## ZrGeO<sub>4</sub> (zirconium germanate) [Cmmm]
GGA-PBEsol results
static k value: 24.4

## SnSi<sub>4</sub>C<sub>5</sub> [P3m1]
GGA-PBE results
remark: doubtful: it includes the strain energy of another functional's geometry
ΔE<sub>f</sub>: 0.07 eV/atom

## Zn<sub>8</sub>Se<sub>7</sub>Te [R3m], +0.75% uniaxial strain along [0001]
GGA-PBEsol results
mean ε<sub>trans</sub>: -0.182 %

## MnFe<sub>4</sub>O<sub>7</sub> (manganese iron oxide) [C2/c]
PBE+U results
calculated gap between occupied and unoccupied bands at the sampled k-points (may overestimate the band gap, reported as 0 below 0.1 eV): 2.04 eV

## TaWTe<sub>8</sub> (tantalum tungsten telluride) [P422], -0.5% uniaxial strain along [001]
SevenNet-0 (machine-learned potential) results
remark: doubtful: it relaxed to a cell whose proportions differ from the given one's by over 8%
cell volume per atom: 30.2 Å³/atom

## W<sub>7</sub>Mo intermetallic [C2/m], +1% biaxial strain in the (001) plane
GGA-PBE results
average DOS within approximately ±0.2 eV of the Fermi level: 0.497 states/eV per atom
energy relative to the unstrained structure: 4.805 meV/atom
mean biaxial stress (tension positive): 5.032 GPa

## AlInO<sub>3</sub> (aluminum indium oxide) [R3c]
GGA-PBEsol results
cell volume per atom: 10.2 Å³/atom

## Si<sub>2</sub>GeSn [P3m1]
r2SCAN meta-GGA results
unit-cell parameter a: 4.030 angstrom
c-axis lattice parameter: 13.60 angstrom
crystallographic density D<sub>x</sub>: 4.296 g/cc
mean nearest-neighbour distance: 2.461 angstrom
smallest first-neighbour distance of tin: 2.583 angstrom
largest Sn–ligand distance in the first coordination shell: 2.710 angstrom

## wurtzite aluminum antimonide
r2SCAN meta-GGA results
calculated minimum direct band gap: 1.401 eV
experimental value: AlSb (zincblende, F-43m): smallest direct gap 2.39 eV (0 K)

## SrPdGa<sub>3</sub> intermetallic [Cmcm], +2% uniaxial strain along [100]
GGA-PBEsol results
cell volume per atom: 20.0 Å³/atom

## AuCuO<sub>2</sub> (gold copper oxide) [R-3m]
LAK results
average DOS within approximately ±0.2 eV of the Fermi level: 0.478 states/eV per atom
⟨v<sub>F</sub>⟩: 3.344 10⁵ m/s

## BiSbSe<sub>3</sub> [R3m], +1% biaxial strain in the (0001) plane
rVV10 results
energy relative to the unstrained structure: 1.394 meV/atom
mean biaxial stress (tension positive): 0.773 GPa

## Ba2ZrSnO6 [P4/mmm]
SevenNet-l3i5+D3(BJ) (machine-learned potential) results
remark: without LO-TO splitting
highest-frequency Γ mode without LO–TO splitting: 697 cm⁻¹

## MgGe2HfO5 [P3m1]
r2SCAN+rVV10 results
electron effective mass: 0.67 m₀

## Rb<sub>4</sub>Pd<sub>3</sub>Ni<sub>3</sub>S<sub>8</sub> (rubidium palladium nickel sulfide) [C2]
SevenNet-0 (machine-learned potential) results
ΔE<sub>f</sub>: -0.75 eV/atom

## ScPb<sub>2</sub>BiO<sub>6</sub> (scandium lead bismuth oxide) [Fm-3m]
GGA-PBE results
remark: doubtful
hole effective mass m<sub>h</sub>* harmonically averaged over directions: 1.626 m₀

## HfZrO<sub>4</sub> (HZO) [P2<sub>1</sub>/m], -0.5% uniaxial strain along [100]
GGA-PBEsol results
electron effective mass: 0.80 m₀

## Mg<sub>2</sub>CdSn<sub>5</sub>O<sub>8</sub> (magnesium cadmium tin oxide) [Pm]
r2SCAN+D3(BJ) results
remark: doubtful: the gap is so narrow that the bands may be inverted
hole effective mass m<sub>h</sub>* harmonically averaged over directions: 1.599 m₀

## W<sub>2</sub>Se<sub>3</sub>Te [Cm]
optB88-vdW results
ΔE relative to the Imm2 ordered structure (36% unlike pairs): -1.597 meV/atom

## CaCu<sub>3</sub>Ti<sub>4</sub>O<sub>12</sub> (calcium copper titanate) [Im-3]
DFT-LDA results
average DOS within approximately ±0.4 eV of the Fermi level: 0.358 states/eV per atom
largest local magnetic moment (spin contribution): 0.001 Bohr magnetons
experimental value: ordered moment 1 μB (perovskite-like, powder, for Cu, neutron diffraction)

## LiAu<sub>3</sub> intermetallic [I4/mmm], +0.75% biaxial strain in the (001) plane
GGA-PBE results
average DOS within approximately ±0.2 eV of the Fermi level: 0.249 states/eV per atom
⟨v<sub>F</sub>⟩: 10.54 10⁵ m/s
energy relative to the unstrained structure: 0.691 meV/atom
mean biaxial stress (tension positive): 0.901 GPa

## Fe2Co3Ni3 [Pmmm]
EAM (force field) results
cell volume per atom: 11.2 Å³/atom

## NiAs-type manganese antimonide [P6<sub>3</sub>/mmc]
r2SCAN+rVV10 results
calculated electronic band gap: 0.00 eV

## SnGeSi<sub>10</sub> [Cm]
GGA-PBEsol results
calculated electronic band gap: 0.19 eV

## Sn<sub>2</sub>CGe [R3m]
PET-OMAD-S (machine-learned potential) results
lowest zone-centre optic mode frequency (negative when imaginary): 60.54 cm⁻¹

## Li<sub>2</sub>BaV<sub>2</sub>O<sub>7</sub> (lithium barium vanadium oxide) [Cmcm]
PBE+U results
net spin moment: 0.00 μB/atom

## Ir2NbVO8 [Pmmm]
AM05 results
calculated electronic band gap: 0.00 eV

## Sn5STe4 [I4/mmm], +0.5% biaxial strain in the (001) plane
GGA-PBE results
unit-cell parameter a: 4.495 angstrom
c-axis lattice parameter: 31.44 angstrom
crystallographic density D<sub>x</sub>: 5.939 g/cc
mean nearest-neighbour distance: 3.066 angstrom
smallest first-neighbour distance of tellurium: 3.122 angstrom
largest Te–ligand distance in the first coordination shell: 3.334 angstrom

## GeSb<sub>2</sub>SeTe<sub>3</sub> [Imm2]
r2SCAN+SOC results
cell volume per atom: 32.0 Å³/atom

## InAs (indium arsenide), at 4 GPa
GFN1-xTB (tight binding) results
cell volume per atom: 26.4 Å³/atom
experimental value: InAs (F-43m) at ambient pressure: volume 27.79 Å³/atom (diffraction)

## Y<sub>2</sub>InGaO<sub>6</sub> (yttrium indium gallium oxide) [R3]
MACE-MPA-0 (machine-learned potential) results
ΔE<sub>f</sub>: -2.70 eV/atom

## TaW<sub>5</sub>N<sub>6</sub> (tantalum tungsten nitride) [C2/m]
MACE-MPA-0 (machine-learned potential) results
Voigt–Reuss–Hill shear modulus: 205.2 GPa
aggregate Young's modulus Y (VRH): 538.6 GPa